Calculated properties

manganese(IV) carbonate (space group P2₁/c) (for T = 600 K) was studied in r²SCAN+U, where its median speed (heat carriers along the worst direction) equals 2.1 km/s and its median lifetime (heat carriers along the worst direction) equals 3.8 ps. Within HSE06 with spin–orbit coupling, mobile holes (h⁺) in Sr₃Al₃NbSi₂O₁₄ (space group P321) is found to have a Seebeck coefficient at 600 K (doping 1e+18 per cm³) of 785 μV/K, a Seebeck coefficient at 600 K (doping 1e+19 per cm³) of 586 μV/K, a Seebeck coefficient at 600 K (doping 1e+20 per cm³) of 388 μV/K and a Seebeck coefficient at 600 K (doping 1e+21 per cm³) of 185 μV/K. Within r2SCAN, potassium lutetium sulfide (space group R3̄m) is found to have a strongest infrared line of 184 cm-1, a strongest infrared line's intensity of 1037 km/mol, a total infrared intensity of 1323 km/mol and a highest polar longitudinal frequency of 303 cm-1. Ca2CrRuO6 (space group P21/c) was studied in r²SCAN+U (remark: without LO-TO splitting), where its highest zone-center phonon frequency equals 743 cm⁻¹. Within r2SCAN, SrAu₂Al₂ (space group P4/nmm) is found to have a plasma energy of 5.0 eV, a root mean square Fermi speed of 0.69 ×10⁶ m/s, a states of both spins at Fermi level of 0.43 per eV per atom, an electron phonon coupling lambda of 0.51, a transport electron phonon coupling of 0.53 and a phonon energy below which half of the transport coupling lies of 8.1 meV. In the lab, IrSbS (Pca21) shows a volume of 18.23 Å³/atom (diffraction). Within r2SCAN, IrSbS (space group Pca2₁) is found to have a volume of 19 Å³ per atom. Within r2SCAN, Ti3CAs (space group Cmcm) is found to have a resistivity rise at 300 K of 0.43 % per K, a resistivity at 77 K of 2.6 μΩ cm, a resistivity of 8nm wire along best of three axes at 300 K of 32 μΩ cm, a current weighted mean free path at 300 K of 5.7 nm, a Drude lifetime at 300 K of 15 fs and an electronic thermal conductivity by Wiedemann Franz at 300 K of 22 W/(m K). ScCu₄Si₂ (space group P4₂/mnm) was studied in r2SCAN, where its plasma energy (a) equals 3.3 eV and its plasma energy (c) equals 4.8 eV. Within r²SCAN and r²SCAN+rVV10, AgCdAlTe₃ (space group Cm) (remark: signs depend on the cell's orientation) is found to have an electrons' part of the Pockels coefficient (r11) of -5.42 pm/V, an electrons' part of the Pockels coefficient (r33) of 3.81 pm/V, an electrons' part of the Pockels coefficient (r31) of 2.84 pm/V, an electrons' part of the Pockels coefficient (r53) of 2.88 pm/V, an electrons' part of the Pockels coefficient (r21) of 1.71 pm/V and an electrons' part of the Pockels coefficient (r62) of 1.68 pm/V. Within r2SCAN, SrGe₆N₈ (space group Imm2) is found to have a formation energy of -0.3 eV per atom. Within r2SCAN, Ca2LaNbO6 (space group R3) (remark: signs depend on the cell's orientation) is found to have a piezoelectric strain coefficient (d11) of 0.1 pC/N, a piezoelectric strain coefficient (d14) of 6.9 pC/N, a piezoelectric strain coefficient (d15) of 20.5 pC/N, a piezoelectric strain coefficient (d22) of 3.7 pC/N, a piezoelectric strain coefficient (d31) of -1.3 pC/N and a piezoelectric strain coefficient (d33) of 7.6 pC/N. Within r2SCAN, AgSbTeO₆ (space group P3̄1c) is found to have a rms displacement at 298 K (Ag, c) of 0.110 Å, a rms displacement at 298 K (Ag, perpendicular to c) of 0.131 Å, a rms displacement at 298 K (Sb, c) of 0.101 Å, a rms displacement at 298 K (Sb, perpendicular to c) of 0.072 Å, a rms displacement at 298 K (Te, c) of 0.095 Å and a rms displacement at 298 K (Te, perpendicular to c) of 0.071 Å.